Calculated properties

InGaSe2 (P-6m2, No. 187) / SevenNet-0+D3(BJ) (machine-learned potential) / formation energy per atom -0.5 eV atom⁻¹
Co2NiSi6 (I4/mmm, No. 139) / PET-OMat-S (machine-learned potential) / formation energy per atom -0.4 eV atom⁻¹
γ-Si3N4 (Fd-3m) / DFT-PBE (remark: doubtful: it includes the strain energy of another functional's geometry) / formation energy per atom -0.9 eV atom⁻¹; vs measured: formation enthalpy = -776 kJ/mol, or -1.149 eV/atom (powder, oxide melt drop solution calorimetry)
GaAl3Sb2As2 (Amm2, No. 38) / DFT-PBEsol / formation energy per atom -0.2 eV atom⁻¹
CdCuSSe (R3m) / DFT-PBEsol / formation energy per atom -0.2 eV atom⁻¹
Cr2S3 (R-3) / DFT-PBEsol / formation energy per atom -0.8 eV atom⁻¹; vs measured: Cr2S3 (phase not stated): formation enthalpy = -432.3 kJ/mol (298.15 K)
AuMnS2 (R-3m, No. 166) / PET-OMat-S (machine-learned potential) / formation energy per atom -0.4 eV atom⁻¹
Bi2RuAlO6 (R-3, No. 148) / MACE-MPA-0 (machine-learned potential) / formation energy per atom -1.6 eV atom⁻¹
Ga7AlP3As5 (Cm, No. 8) / DFT-PBE (remark: doubtful: it includes the strain energy of another functional's geometry) / formation energy per atom -0.4 eV atom⁻¹
tetragonal SiS2 / PBE+D3 / formation energy per atom -0.7 eV atom⁻¹; vs measured: SiS2 (Ibam): formation enthalpy = -250 kJ/mol (298 K, thermochemical tables)
Mg2RuRhNi4C2 (I4/mmm, No. 139) / DFT-PBEsol / formation energy per atom -0.2 eV atom⁻¹
Cd2AsI (P3m1, No. 156) / DFT (LDA) (remark: doubtful: it includes the strain energy of another functional's geometry) / formation energy per atom -0.3 eV atom⁻¹
InAlN2 (Pna21, No. 33) / DFT-PBE / formation energy per atom -0.6 eV atom⁻¹
Pt2Pd2GeSi3 (Pm, No. 6) / DFT-r2SCAN (remark: doubtful: it includes the strain energy of another functional's geometry) / formation energy per atom -0.6 eV atom⁻¹
KAg3O2 (P-3m1, No. 164) / DFT-PBEsol (remark: doubtful: it includes the strain energy of another functional's geometry) / formation energy per atom -0.3 eV atom⁻¹
ScGaN2 (R-3m, No. 166) / DFT-PBEsol (remark: doubtful: it includes the strain energy of another functional's geometry) / formation energy per atom -1.1 eV atom⁻¹